With r2SCAN, we obtain for Co2NiIr2Al5 (P1) (Cm order) an a-axis length of 4.129 Å, a unit-cell parameter b of 5.067 Å, a unit-cell parameter c of 6.541 Å, a crystal density of 9.257 g/cc and a mean distance to the closest neighbouring atom of 2.503 Å.
With r2SCAN, we obtain for Pd9CuSn2 (P4/mmm) an a-axis length of 3.989 Å, a unit-cell parameter c of 11.68 Å, a crystal density of 11.25 g/cc and a mean distance to the closest neighbouring atom of 2.763 Å.
Calculations on In2Al3N3P2 (R3m) with r2SCAN yield an a-axis length of 3.515 Å, a unit-cell parameter c of 44.73 Å, a crystal density of 4.315 g/cc, a mean distance to the closest neighbouring atom of 2.068 Å, a shortest N–neighbor distance in the first coordination shell of 1.887 Å and a first-shell N bond distance (max.) of 2.171 Å.
With PBEsol, we obtain for La5AgS8 (I-4) an a-axis length of 8.539 Å, a unit-cell parameter c of 8.658 Å, a crystal density of 5.571 g/cc and a mean distance to the closest neighbouring atom of 2.847 Å.
Measurements on BaTi2O5 (Pnma) find a = 10.238, b = 3.927, c = 10.928 Å (diffraction, on the paper's own axes). Measurements on unstrained BaTi2O5 (monoclinic, C2) find a density of 5.2 g/cm³ (single crystal). Calculations on BaTi2O5 (Pnma) (+0.75% biaxial strain in the (100) plane) with r2SCAN yield an a-axis length of 10.18 Å, a unit-cell parameter b of 3.954 Å, a unit-cell parameter c of 11.01 Å, a crystal density of 4.691 g/cc, a mean distance to the closest neighbouring atom of 1.943 Å and a shortest O–neighbor distance in the first coordination shell of 1.747 Å.
Experiment gives unstrained Ti3AlN (cubic antiperovskite, Pm-3m) a = 4.11 Å. Calculations on antiperovskite Ti3AlN (+1.5% biaxial strain in the (111) plane) with r2SCAN yield an a-axis length of 4.134 Å, a crystal density of 4.341 g/cc, a mean distance to the closest neighbouring atom of 2.232 Å, a shortest N–neighbor distance in the first coordination shell of 2.067 Å, a first-shell N bond distance (max.) of 2.067 Å and an ε_⊥ (normal to the (111) plane) of -1.769 %.
With PBEsol, we obtain for YUO4 (P4/mmm) (+2.4% biaxial strain in the (001) plane) an a-axis length of 3.825 Å, a unit-cell parameter c of 5.244 Å, a crystal density of 8.463 g/cc, a mean distance to the closest neighbouring atom of 2.297 Å, a shortest Y–neighbor distance in the first coordination shell of 2.352 Å and a first-shell Y bond distance (max.) of 2.352 Å.
With r2SCAN, we obtain for AgAl5 (P4/mmm) an a-axis length of 2.850 Å, a unit-cell parameter c of 11.91 Å, a crystal density of 4.167 g/cc and a mean distance to the closest neighbouring atom of 2.823 Å.
Calculations on Mg2Ni3O8 (C2/m) with HSE06 yield an a-axis length of 9.916 Å, a unit-cell parameter b of 5.566 Å, a unit-cell parameter c of 4.730 Å, a crystal density of 4.703 g/cc, a mean distance to the closest neighbouring atom of 1.862 Å and a lattice parameter β (conventional cell) of 107.5 degrees.
With rev-vdW-DF2, we obtain for CdClI (C2/m) an a-axis length of 13.95 Å, a unit-cell parameter b of 4.129 Å, a unit-cell parameter c of 6.883 Å, a crystal density of 4.969 g/cc, a mean distance to the closest neighbouring atom of 2.744 Å and a lattice parameter β (conventional cell) of 112.1 degrees.
Calculations on TaW3C2N2 (Cm) (-1.6% uniaxial strain along [001]) with r2SCAN yield an a-axis length of 7.632 Å, a unit-cell parameter b of 2.928 Å, a unit-cell parameter c of 7.494 Å, a crystal density of 15.66 g/cc, a mean distance to the closest neighbouring atom of 2.173 Å and a shortest C–neighbor distance in the first coordination shell of 2.167 Å.
Experiment gives Cu9In4 (cubic, P-43m) at ambient pressure a = 9.097 Å. Calculations on Cu9In4 (P-43m) (at 5 GPa) with PBEsol yield an a-axis length of 8.938 Å, a crystal density of 9.592 g/cc, a mean distance to the closest neighbouring atom of 2.519 Å, a shortest Cu–neighbor distance in the first coordination shell of 2.450 Å, a first-shell Cu bond distance (max.) of 3.171 Å and a relative volume variation of -3.557 %.
As measured, CaMoO4 (I41/a) has a = 5.22, c = 11.42 Å (powellite, natural mineral) and a density of 4.255 g/cm³ (single crystal, 298 K). With HSE06, we obtain for scheelite-type CaMoO4 (I41/a) an a-axis length of 5.247 Å, a unit-cell parameter c of 11.46 Å, a crystal density of 4.210 g/cc, a mean distance to the closest neighbouring atom of 1.881 Å, a shortest Ca–neighbor distance in the first coordination shell of 2.462 Å and a first-shell Ca bond distance (max.) of 2.491 Å.
With PBEsol, we obtain for Fe4CoGa5 (P4/mmm) (+1% biaxial strain in the (001) plane) an a-axis length of 2.880 Å, a unit-cell parameter c of 14.09 Å, a crystal density of 8.968 g/cc, a mean distance to the closest neighbouring atom of 2.474 Å, a shortest Co–neighbor distance in the first coordination shell of 2.477 Å and a first-shell Co bond distance (max.) of 2.477 Å.
With r2SCAN, we obtain for ZrTiZnGa (I-4m2) (-3.6% biaxial strain in the (001) plane) an a-axis length of 4.028 Å, a unit-cell parameter c of 8.101 Å, a crystal density of 6.927 g/cc, a mean distance to the closest neighbouring atom of 2.848 Å, a shortest Ga–neighbor distance in the first coordination shell of 2.848 Å and a first-shell Ga bond distance (max.) of 2.856 Å.
Calculations on ordered BaSi0.25Ge0.75 (Cm) (-1.6% uniaxial strain along [010]) with r2SCAN yield an a-axis length of 10.19 Å, a unit-cell parameter b of 8.412 Å, a unit-cell parameter c of 6.557 Å, a crystal density of 5.098 g/cc, a mean distance to the closest neighbouring atom of 2.992 Å and a shortest Ge–neighbor distance in the first coordination shell of 2.544 Å.